1. zinc-blende mercuric telluride: mBJ calculated band gap 0.00 eV; vs measured: band gap 0 eV (a semimetal, at an unstated temperature)
2. 4H-elemental silver in P6<sub>3</sub>/mmc, (0001) in-plane biaxial strain of -1.5%: PBEsol calculated band gap 0.00 eV; vs measured: unstrained Ag (Fm-3m): band gap 0 eV (a metal, no gap)
3. AlAgTi<sub>2</sub> in P3m1: PBEsol calculated band gap 0.00 eV
4. ordered Na<sub>0.25</sub>Li<sub>0.75</sub>Br in Pm-3m: PBEsol calculated band gap 4.61 eV
5. AuCu3-type YIn3 in Pm-3m, at 8 GPa: PW91 calculated band gap 0.00 eV; vs measured: YIn3 (L1_2, Pm-3m) at ambient pressure: band gap 0 eV (a metal, no gap)
6. wurtzite magnesium selenide in P6<sub>3</sub>mc, (0001) in-plane biaxial strain of +1%: PBE0@PBE calculated band gap 4.13 eV; vs measured: unstrained MgSe (zincblende, F-43m): band gap 4.0 eV
7. HgBaO<sub>2</sub> in R-3m, (0001) in-plane biaxial strain of -1%: PBE0@PBE calculated band gap 4.64 eV
8. ordered In<sub>0.5</sub>Ga<sub>0.5</sub>N in R-3m, (0001) in-plane biaxial strain of -3%: PBE+D3 calculated band gap 0.65 eV; vs measured: In0.5Ga0.5N (alloy, wurtzite, P63mc): band gap 1.75 eV (film, 295 K, optical absorption)
9. Hf<sub>3</sub>GeO<sub>8</sub> in Immm: HSE06@PBE calculated band gap 4.08 eV
10. sphalerite-type cadmium(II) selenide, (001) in-plane biaxial strain of -1.6%: HSE06@PBE calculated band gap 1.35 eV; vs measured: unstrained CdSe (zincblende, F-43m): band gap 1.67 eV
11. B20 osmium monosilicide: PBE calculated band gap 0.50 eV; vs measured: band gap 0.34 eV (direct)
12. boron nitride in Fmm2, pressurized to 1 GPa: HSE06@PBE calculated band gap 4.48 eV; vs measured: BN (hexagonal (α-BN), P63/mmc) at ambient pressure: band gap 6.0 eV (approximate)